[PBE] hcp Ni: net magnetization = 0.65 Bohr magnetons per atom; vs lab value: Ni (Fm-3m): saturation moment per atom = 0.616 μB (near 0 K)
[r2SCAN] cubic perovskite RuBaO3 (space group Pm-3m): net magnetization = 0.43 Bohr magnetons per atom; vs lab value: saturation moment per atom = 0.16 μB (3C cubic perovskite)
[r2SCAN] Co3Si (space group P63/mmc), FM state: net magnetization = 0.93 Bohr magnetons per atom
[r2SCAN] V5Fe4Zn3O16 (space group P-4m2): net magnetization = 1.03 Bohr magnetons per atom
[r2SCAN] Co2Rb3F7 (space group Fmm2): net magnetization = 0.50 Bohr magnetons per atom
[PBE+U] Ag6Cr7O14 (space group R-3): net magnetization = 0.74 Bohr magnetons per atom
[HSEsol] Al2MnTe4 (space group I-42m), +1.8% shear, axes [001] and [100]: net magnetization = 0.00 Bohr magnetons per atom
[HSE06+D3(BJ)] VCsBr3 (space group P63/mmc) (remark: not the ground state): net magnetization = 0.60 Bohr magnetons per atom
[HSE06] VSeTe, atomically thin sheet: net magnetization = 0.33 Bohr magnetons per atom
[LDA] VS2, atomically thin sheet, lattice fixed to that of TaS2: net magnetization = 0.15 Bohr magnetons per atom
[HSE06] NbCrO4 (space group Cmmm), ε_[010] = +1.5%, uniaxial: net magnetization = 0.50 Bohr magnetons per atom
[HSEsol] TiLa3O6 (space group P-62m): net magnetization = 0.09 Bohr magnetons per atom
[PBE] AlMn3Si (space group Pm-3m), under 10 GPa: net magnetization = 1.53 Bohr magnetons per atom
[PBE] Fe2YB2 (space group I4/mmm), (100)-plane biaxial strain: -4.5%, cell clamped out of plane: net magnetization = 0.29 Bohr magnetons per atom
[r2SCAN] CrNaP2O7 (space group P21): net magnetization = 0.27 Bohr magnetons per atom
[PBE] V4Ti9Si (space group P63/mmc): net magnetization = 0.00 Bohr magnetons per atom
[PBE] NbMoCo6 (space group P-6m2) (remark: doubtful): net magnetization = 0.27 Bohr magnetons per atom
[PW91] brunogeierite (GeFe2O4): net magnetization = 1.14 Bohr magnetons per atom
[r²SCAN+rVV10] Ba2CoWO6 (space group Fm-3m), +1.5% biaxial strain in the (001) plane, other dimensions held: net magnetization = 0.30 Bohr magnetons per atom; vs lab value: unstrained Ba2CoWO6 (Fm-3m): saturation moment per atom = 0.21 μB (in a saturating field, 1.6 K, pulsed-field magnetization)
[PBEsol] Al2Co3Mn3N2 (space group Pmmm): net magnetization = 0.15 Bohr magnetons per atom
[PBE] GaIn2V (space group P42/mnm): net magnetization = 0.23 Bohr magnetons per atom
[r2SCAN] cubic Laves phase Fe2Zr: net magnetization = 1.18 Bohr magnetons per atom; vs lab value: saturation moment per atom = 1.03 μB (MgCu2 type)
[PBE+U] HfNiAgF7 (space group Cmcm): net magnetization = 0.20 Bohr magnetons per atom
[revPBE] Mn4MgO8 (space group F-43m): net magnetization = 0.77 Bohr magnetons per atom
[rVV10] BaErPI2 (space group P-6m2), under 6 GPa: net magnetization = 0.57 Bohr magnetons per atom
[PBEsol] VZr6HfN8 (space group P2/m): net magnetization = 0.07 Bohr magnetons per atom
[PBE+U] NiBaCsO3 (space group Cmce): net magnetization = 0.00 Bohr magnetons per atom
[MS2] H12CuSnN2O6 (space group P-1), -1.5% biaxial strain in the (100) plane: net magnetization = 0.05 Bohr magnetons per atom
[WC] Pd5Co2Fe3 (space group C2/m): net magnetization = 1.45 Bohr magnetons per atom
[LDA] In3TiO6 (space group R3), ε_[11-20] = +3.6%, uniaxial: net magnetization = 0.00 Bohr magnetons per atom
[PBE+U] Fe2BaGe2O8 (space group P-3c1): net magnetization = 0.00 Bohr magnetons per atom
[PBEsol] PdFe7 (space group Cmmm), ε_[100] = +2%, uniaxial: net magnetization = 2.20 Bohr magnetons per atom